DFT results

When a (010)-oriented surface of Ca₂GeNi₂ in C2/c, No. 15 (11.0 Å thick layer) is calculated with r2SCAN, the computed bandgap is 0.00 eV.

When the (100) surface of Ti2Ni2CuAl5 in P4/mbm (4.3 Å film) is calculated with HSE12, the computed bandgap is 0.00 eV.

We ran vdW-DF on RbKLiAs in P21/m and found that its computed bandgap is 0.89 eV.

We ran HSE06 on LaYO4 in Cm and found that its computed bandgap is 5.49 eV.

We ran HSE06 on NaGaSi in P63/mmc and found that its computed bandgap is 0.68 eV.

In experiments on bulk Cr (bcc, Im-3m), the band gap is 0 eV (a metal, no gap). We ran r2SCAN on a (311)-oriented surface of elemental chromium (Cr) in Im3̄m, No. 229 (4.7 Å thick layer) (remark: doubtful) and found that its computed bandgap is 0.00 eV.

We ran HSE06 on Al₂CuLiSe₄ in I4̄2m, No. 121 and found that its computed bandgap is 2.58 eV.

Experimentally, bulk Cu0.75Ni0.25 (alloy, Fm-3m) has a band gap of 0 eV (metallic, no gap). When a (110)-oriented surface of Cu₃Ni in P4/mmm, No. 123 (8.8 Å thick layer) is calculated with HSE06, the computed bandgap is 0.00 eV.

We ran LDA on Fe₄LiP₄U in Cmmm, No. 65 and found that its computed bandgap is 0.00 eV.

In experiments on SrTiN2 (P4/nmm), the band gap is 1.63 eV (polycrystal, optical absorption edge). We ran HSE06 on SrTiN2 in P4/nmm and found that its computed bandgap is 1.99 eV.

When NbO₇SbSr₂ in Cm, No. 8 is calculated with PBEsol0, the computed bandgap is 4.59 eV.

When a (112̄0)-oriented surface of H₅KRb₄ in R3̄m, No. 166 (8.3 Å thick layer) is calculated with HSE06, the computed bandgap is 3.14 eV.

When Al₂In₄Sr₃ in C2/m, No. 12 is calculated with r2SCAN+D3(BJ)-ATM, the computed bandgap is 0.00 eV.

We ran HSEsol on a (010)-oriented surface of Au₉Ti in C2/m, No. 12 (4.0 Å thick layer) and found that its computed bandgap is 0.00 eV.

When IrSr in Pnma, No. 62 is calculated with LAK, the computed bandgap is 0.00 eV.

We ran optPBE-vdW on AgAuSb₂Sn₂ in Pca2₁, No. 29 and found that its computed bandgap is 0.00 eV.

When the (11-20) surface of ScZrSnC in P-6m2 (8.3 Å film) is calculated with HSE03, the computed bandgap is 0.00 eV.

When a slab cut parallel to the (110) plane of TeZr₃ (slab thickness of about 10 Å) is calculated with r2SCAN, the computed bandgap is 0.00 eV.

When the (010) surface of Fe5PtPdNi3 in Amm2 (5.4 Å film) is calculated with SOGGA, the computed bandgap is 0.00 eV.

We ran PBEsol on Al₃Mn₄Zn in Im3̄m, No. 229 and found that its computed bandgap is 0.00 eV.

We ran PBEsol on a (001)-oriented surface of CaIn₂Ni in Cmcm, No. 63 (7.5 Å thick layer) and found that its computed bandgap is 0.00 eV.

When F₆MgMnRb₂ in P4/mmm, No. 123 is calculated with HSE06 (remark: not the ground state), the computed bandgap is 5.14 eV.

When In3Ga2As5 in C2 is calculated with HSE06, the computed bandgap is 0.68 eV.

We ran r2SCAN on a (112̄0)-oriented surface of BaInPtZn in R3m, No. 160 (9.0 Å thick layer) and found that its computed bandgap is 0.00 eV.